KTlSrNb6Cl18 in R3 by hybrid DFT (HSE06) → volume 25.2 Å³/atom
MnCo3 in Pmmn by DFT (r2SCAN) → magnetic moment 2.23 μB/atom [experiment: Co0.75Mn0.25 (alloy, Fm-3m): saturation moment per atom 0.5 μB (magnetisation)]
Ni3P-type Ta3Ge, C(i) center by DFT (r2SCAN) → binding energy of one added C atom -0.07 eV, volume that one added C atom takes up 5.8 Å³, change of the cell's net moment with one C atom added 0.00 μB
NiFe2O4 in P4122 by r²SCAN+U+rVV10 → calculated band gap 2.06 eV